* L12 AgCu3 (space group Pm-3m): HSE06 hybrid DFT theoretical band-gap energy 0.00 eV
* Pd2PtZr (space group P4/mmm): HSE12 theoretical band-gap energy 0.00 eV
* Al2Ga5P4As3 (space group R3m): DD-r²SCANH+SOC theoretical band-gap energy 2.03 eV
* AgYTe2 (space group Pmm2): HSE06 hybrid DFT theoretical band-gap energy 0.46 eV
* MgTiN2 (space group R-3m), at 3 GPa: B3PW91 theoretical band-gap energy 1.71 eV
* ordered Mg0.25Zn0.75O (space group P-43m), -4.5% uniaxial deformation along [001], cell otherwise fixed: MN15 theoretical band-gap energy 4.90 eV [experimental value: Mg0.25Zn0.75O (alloy, wurtzite, P63mc): band gap = 3.8 eV (film, 300 K, optical absorption)]
* Rb2AuBr (space group P4/mmm): HSE12s theoretical band-gap energy 1.72 eV
* CuNi4Y (space group F-43m): HSE06 hybrid DFT theoretical band-gap energy 0.00 eV